First-principles data

With DFT (PBE), we obtain for MoMn3O8 [P2/m] (+2% biaxial strain in the (001) plane, other dimensions held) a highest spin moment of any atom of 2.465 μB, a ΔE vs. the undeformed cell of 10.57 meV/atom and an average in-plane stress (tensile positive) of 8.334 GPa.
In experiments on InTe (P63/mmc), the band gap is 2.1 eV (film, 1 layer, scanning tunnelling spectroscopy). With PBE+D3(BJ), we obtain for InTe [P6_3/mmc, #194] (ε = +1.6% along [11-20], all other strain components zero) a calculated band gap of 0.19 eV.
With optB88-vdW, we obtain for ordered Rb0.5K0.5Au [Fm-3m, #225] (at 4 gigapascals) a calculated band gap of 0.00 eV.
Calculations on Pd2GeBi [Cm, #8] (at 2.5 gigapascals) with DFT (PBE) yield a longest Ge bond length in the first coordination shell of 2.933 Å and a ΔV/V of -2.395 %.